Calculated properties

DyO6Sr2Ta [P21/c]
functional: r2SCAN
remark: 4f moments left out
magnetic moment: 0.00 μB/atom

CeGeIr [Pnma], (101) face
functional: r2SCAN
remark: on (101), O next to Ce, H to Ce and Ir, at a higher saddle than the lowest, with the bond at 1.24 Å
transition-state energy for splitting H2O in r2SCAN: -0.562 eV

AsCa2NZn [P21/m], C replacing N
functional: the study of a defect (r²SCAN+rVV10, against HSE06's band edges)
defect's formation energy in mid-gap, under the growth that favours it: 2.95 eV

Cu2MgSiTe4 [I-42m], (103) surface
functional: r2SCAN
surface energy: 0.42 J/m2

CaIn5Pd [P4/mmm]
functional: PBEsol
density: 7.38 g/cm³
energy above competing phases: 2 meV/atom
states at Fermi level: 0.37 per eV per atom

Ag2In2TeSe3 [C2]
functional: HSE06
computed band gap: 0.92 eV

o-zirconium(IV) nitride
functional: r²SCAN+rVV10
shear modulus: 100 GPa
Young's modulus: 258 GPa
measured: Zr3N4 (Pnma): Young's modulus 171.5 GPa (film, mean of five paired hardness and modulus readings)

Ag16Hg8MoSe32Sn7 [Cm]
functional: HSE06
computed band gap: 0.31 eV

MoO12Sc6 [R-3]
functional: r2SCAN
volume: 11.3 Å³/atom

MgO6Sr2Te [C2/m]
functional: derived from HSE06, and from the study of doping limits (r²SCAN, against HSE06's band edges)
span between the two doping limits: 3.24 eV

BiSSc2 [R-3m]
functional: r2SCAN
elongation of the equilibrium shape: 1.05
flatness of the equilibrium shape: 1
share of the equilibrium shape on its main form of face: 100 %
mean surface energy of the equilibrium shape: 0.45 J/m²
formation energy of a 5 nm particle: -1.301 eV per atom
sphericity of the equilibrium shape: 0.81

BiPd2 [I4/mmm], (110) face
functional: r2SCAN
work function: 4.38 eV

Mg3O4Zn [Cm], native Zn interstitial
functional: the study of a defect in DD-RSH-CAM (with r²SCAN's lattice and size correction)
defect's donor level by DD-RSH-CAM, below the conduction-band bottom: 1.33 eV
defect's deepest level by DD-RSH-CAM, from the nearer band edge: 1.33 eV

CuNbSi [Pnma]
functional: r2SCAN
formation energy: -0.50 eV/atom

AuI7Pb2 [P-1]
functional: r²SCAN+rVV10
volume: 38.4 Å³/atom

O6Si2Ti [C2/c]
functional: G₀W₀@r²SCAN
computed excess of the least direct gap over the band gap by G0W0 with spin-orbit coupling: 0.03 eV